Computed values

According to PW91, orthorhombic LiMnSnO4 (Pmc21) (spins alternating (001) planes) (remark: doubtful: it includes the strain energy of another functional's geometry) has an energy difference ΔE with respect to the ferromagnetically initialised state of 3.06 meV per Mn atom.
At the GGA-PBEsol level, orthorhombic Hf2ZrTiO8 (Pmm2) (-1% biaxial strain in the (001) plane) shows a calculated energy gap of 3.4 eV.
According to PET-OMat-S (machine-learned potential), trigonal InGaAlN3 (P3m1) has a Voigt–Reuss–Hill shear modulus of 84.95 GPa, a Hill-averaged Young's modulus of 215.1 GPa, a single-crystal elastic constant C11 of 269.5 GPa, a single-crystal elastic constant C12 of 95.92 GPa, a single-crystal elastic constant C13 of 81.93 GPa and a single-crystal elastic constant C33 of 320.8 GPa.
At the GGA-PBE level, orthorhombic AgPd2Au (Cmmm) shows a near-Fermi-level density of states (DOS, window half-width ≈ 0.2 eV) of 0.578 states/eV per atom and an avg. Fermi velocity vF of 5.840 10⁵ m/s.
According to HSE06@PBE, AlInGa4N6 (Cm) (+2.25% shear strain between [100] and [010]) has a calculated energy gap of 2.6 eV.
At the DFT-LDA level, ScInN2 (Fd-3m) (remark: doubtful: it includes the strain energy of another functional's geometry) shows a formation enthalpy of -1.1 eV/atom.
According to SevenNet-0 (machine-learned potential), AlInN2 (P3m1) has a mean atomic volume of 13 Å³/atom.
According to LAK, Co2Cu3 (R-3m) has a magnetization M of 0.7 μB/atom.
According to rSCAN, a sheet of MoReS4 has a near-Fermi-level density of states (DOS, window half-width ≈ 0.2 eV) of 0.475 states/eV per atom.
According to GGA-PBE, TiWSi4 (F222) (+1.6% biaxial strain in the (001) plane) has a near-Fermi-level density of states (DOS, window half-width ≈ 0.2 eV) of 0.332 states/eV per atom, a strain energy of 5.982 meV per atom and an average in-plane stress (σxx + σyy)/2 (tensile > 0) of 4.332 GPa.
At the MACE-MPA-0 (machine-learned potential) level, a sheet of Bi4S3Te3 (+0.8% biaxial strain in its plane) shows a strain energy of 0.841 meV per atom and a mean in-plane stress (σxx + σyy)/2 (negative in compression) of 0.537 N/m.
According to GGA-PBE, orthorhombic SnWS3Se (Ima2) has a calculated energy gap of 0.0 eV.
At the revTPSS level, tetragonal Co2PdPtCu4 (P4mm) shows a near-Fermi-level density of states (DOS, window half-width ≈ 0.2 eV) of 0.629 states/eV per atom, a spin polarisation near the Fermi level of -45.17 % and a largest on-site spin moment of 1.797 μB.
At the PBE+D3(BJ) level, CrVS4 (P-6m2) (+1.5% biaxial strain in the (0001) plane, other dimensions held) shows a calculated energy gap of 0.0 eV.
At the PET-OMat-S (machine-learned potential) level, trigonal B2NSb (P3m1) shows a formation enthalpy of 0.8 eV/atom.
At the AM05 level, rhombohedral HfMoCN (R3m) shows a near-Fermi-level density of states (DOS, window half-width ≈ 0.2 eV) of 0.364 states/eV per atom and an avg. Fermi velocity vF of 5.399 10⁵ m/s.
According to r²SCAN, trigonal PbZnSSe (P3m1) (remark: doubtful: it includes the strain energy of another functional's geometry) has a formation enthalpy of -0.6 eV/atom.
According to mBJ, monoclinic Ge5SnN8 (Pm) has a me* of 0.28 mₑ.
At the GGA-PBE level, a sheet of VBr3 (+0.5% biaxial strain in its plane) shows a calculated energy gap of 0.0 eV.
According to PET-MAD-S 1.6+D3(BJ) (machine-learned potential), rhombohedral Al3V3N8 (R-3m) has a single-crystal elastic constant C44 of 121.9 GPa.
According to PBE+D3, orthorhombic Cu6SnSb (Pmm2) (+3% uniaxial strain along [001], other dimensions held) has a calculated energy gap of 0.0 eV.
According to GGA-PBEsol, orthorhombic BC2N (Pmm2) (-0.75% biaxial strain in the (100) plane) has a calculated smallest valence-to-conduction band gap at the same k-point of 1.791 eV.
At the GGA-PBE level, rhombohedral SrSnS3 (R3m) (at 1 GPa) shows a cell length a of 4.051 Å, a lattice parameter c of 25.53 Å, a density of 4.155 g/cm3, a mean nearest-neighbor separation of 2.753 Å, a shortest Sn nearest-neighbour distance of 2.646 Å and a d_max from Sn to its first coordination shell of 2.852 Å.
According to DFT-LDA, hexagonal Y2NF2Br (P-6m2) (at 3 GPa) has a dilatation ΔV/V of -2.942 %.
At the Stillinger-Weber (force field) level, orthorhombic ZnCdSeTe (Pmm2) (-1% uniaxial strain along [010]) shows a mean atomic volume of 28 Å³/atom.
According to GGA-PBEsol, monoclinic WMoO6 (P21) (-1% biaxial strain in the (001) plane) has a d_max from O to its first coordination shell of 2.078 Å and an out-of-plane strain ε⊥ for the (001) orientation of 2.836 %.
At the r²SCAN level, LaYLu2O6 (Pm) shows a hole effective mass (harmonic mean over directions) of 1.189 mₑ.
According to WC, willemite-II Si3N4 (I-43d) has a mean atomic volume of 10 Å³/atom. As measured, Si3N4 (P63/m) has a volume of 10.40 Å³/atom (295 K, diffraction).
According to rSCAN, MnGa4 (Im-3m) has a mean atomic volume of 17 Å³/atom.
At the revPBE level, hexagonal CdTe (+1% biaxial strain in the (0001) plane) shows a hole effective mass (harmonic mean over directions) of 0.158 mₑ, a strain energy of 1.418 meV per atom and an average in-plane stress (σxx + σyy)/2 (tensile > 0) of 0.608 GPa. When unstrained CdTe (F-43m) is measured, the hole mass is 0.72 m_e.
At the GGA-PBE level, cubic CdZnAl4O8 (F-43m) shows a mean atomic volume of 10 Å³/atom.
At the DFT-LDA level, rhombohedral InGaZnO4 (R3m) shows a me* of 0.19 mₑ. In experiments on InGaZnO4 (R-3m), the electron mass is 0.2 m_e (Seebeck coefficient against carrier density).